## WMoS2Te2 (P3m1)
PBE+D3(BJ) results
lattice constant a: 3.320 Å
lattice constant c: 12.96 Å

## (100) PdNiInSb surface (Pmn2₁), 3.6 Å thick film
optB88-vdW results
work function: 4.3 eV

## α-Rh₂O₃
WC results
formation energy: -0.8 eV per atom
lab value: Rh2O3 (phase not stated): formation enthalpy -91.5 kcal/mol (298 K)

## InGaAlAs₃ (Imm2), neutral missing Al atom (V_Al), 30-atom cell, chemical potentials of the pure elements
r2SCAN results
formation energy: 4.4 eV

## In₂O₃ (C2/m)
SevenNet-0 (machine-learned potential) results
volume: 13 Å³ per atom
lab value: In2O3 (R-3c): volume 12.61 Å³/atom (diffraction)

## L10 TiAl
PBEsol results
formation energy: -0.4 eV per atom
lab value: formation enthalpy -72.7 kJ/mol

## Si₆GeC₅ (C2)
GFN1-xTB (tight binding) results
remark: doubtful: it relaxed to a cell whose proportions differ from the given one's by over 8%
volume: 13 Å³ per atom

## (112̄0) Cd₅STe₄ surface (R3m), 6.8 Å thick film
PBE+D3 results
remark: doubtful: it includes the strain energy of another functional's geometry
surface energy: 0.4 J/m²

## ZrTaSe₄, 2D form
PBE results
computed band gap: 0.0 eV

## ScInAlN3 (P3m1), Pb substituting for In, 1 in 4
LDA results
substitution energy: 2.8 eV

## Al₃P₂As (Cm)
PBE results
computed band gap: 1.4 eV

## WMoS₃Se (Pm), 2D form, 2L
HSEsol results
remark: doubtful
ionization energy: 6.1 eV